Calculated properties

MACE-MPA-0 (machine-learned potential) predicts that tetragonal TiMoZn$_{4}$ [P4/mmm, tetragonal] (remark: doubtful: it relaxed to a cell whose proportions differ from the given one's by over 8%) has a lowest zone-centre optic mode frequency (negative when imaginary) of 86.62 cm^-1.
PBEsol+DMFT predicts that TiVRu2Si4 [P4/mmm] has a maximum PM-phase persistent d-shell moment of 0.186 μ_B, a max. instantaneous d moment of 1.853 μ_B and a ratio of the quasiparticle effective mass to the band mass of 1.149.
PET-OMat-S (machine-learned potential) predicts that monoclinic La$_{2}$Rh$_{2}$Au [P2/m, monoclinic] has a volume per atom of 23.5 Å³/atom.
HSEsol predicts that rhombohedral MgHg$_{3}$SeTe$_{3}$ [R3m, rhombohedral] has a theoretical bandgap energy of 0.33 eV.
PET-MAD-S 1.6 (machine-learned potential) predicts that orthorhombic Ta$_{2}$WTi$_{3}$ [Amm2, orthorhombic] (remark: without LO-TO splitting) has a highest-frequency Γ mode without LO–TO splitting of 226 cm^-1.
LDA predicts that monoclinic CaAg$_{2}$ [C2/m, monoclinic] has a volume per atom of 21.3 Å³/atom. When CaAg2 (Imma) is measured, the volume is 23.05 Å³/atom (diffraction).
r2SCAN gives Zr2AuZn [Pmmm] a ΔE$_{f}$ of -0.41 eV/atom.
HSE06 gives orthorhombic ZrVNb$_{2}$N$_{4}$ [Pmm2, orthorhombic] (remark: doubtful: it includes the strain energy of another functional's geometry) a ΔE$_{f}$ of -1.28 eV/atom.
r2SCAN+rVV10 predicts that trigonal WVSe$_{2}$Te$_{2}$ [P3m1, trigonal] has a theoretical bandgap energy of 0.00 eV.
PBEsol predicts that cubic Zr$_{3}$Ga [Pm-3n, cubic] (remark: without LO-TO splitting) has a highest-frequency Γ mode without LO–TO splitting of 249 cm^-1.
r2SCAN+D3(BJ) gives orthorhombic Lu$_{2}$S$_{2}$BrI [Pmm2, orthorhombic] a volume per atom of 30.0 Å³/atom.
r2SCAN predicts that orthorhombic Al$_{4}$NAs$_{3}$ [Amm2, orthorhombic] has a volume per atom of 19.2 Å³/atom.